First-principles data

Q: What does PET-OMat-S (machine-learned potential) give for Nb7Ir (space group I4/mmm) (on the lattice of V7Ir) (remark: without LO-TO splitting)?
A: The highest phonon wavenumber at q = 0 (without LO–TO splitting) is 365 1/cm.

Task: estimate the r²SCAN+rVV10 result for WF5 (space group C2/c) (+1.2% biaxial strain in the (001) plane) (remark: without LO-TO splitting).
Answer: highest phonon wavenumber at q = 0 (without LO–TO splitting) 728 1/cm
In the lab, unstrained WF5 (C2/m) shows a highest zone-centre phonon of 751 cm⁻¹ (powder, 295 K, ATR infrared spectroscopy).

Task: estimate the vdW-DF3-opt1 result for C3ClN (space group P2_1/m, no. 11) (remark: without LO-TO splitting).
Answer: highest phonon wavenumber at q = 0 (without LO–TO splitting) 2287 1/cm

Q: What does HSE06+D3 give for Al2CaS4 (space group R-3m, no. 166) (+1.5% shear strain between [1-100] and [0001]) (remark: without LO-TO splitting)?
A: The highest phonon wavenumber at q = 0 (without LO–TO splitting) is 601 1/cm.

Q: What does DFT (PBEsol) give for Sn2Si2CGe3 (space group Pmm2) (remark: without LO-TO splitting)?
A: The highest phonon wavenumber at q = 0 (without LO–TO splitting) is 481 1/cm.

Q: What does PET-OMat-S (machine-learned potential) give for TiSnHf2O8 (space group Cmm2, no. 35) (remark: without LO-TO splitting)?
A: The highest phonon wavenumber at q = 0 (without LO–TO splitting) is 760 1/cm.

Q: What does r²SCAN+D3(BJ) give for BiIn3S2Te4 (space group R3m) (remark: without LO-TO splitting)?
A: The highest phonon wavenumber at q = 0 (without LO–TO splitting) is 232 1/cm.

Q: What does r2SCAN meta-GGA give for Mg6S2Te3Se (space group P1, no. 1) (remark: without LO-TO splitting)?
A: The highest phonon wavenumber at q = 0 (without LO–TO splitting) is 327 1/cm.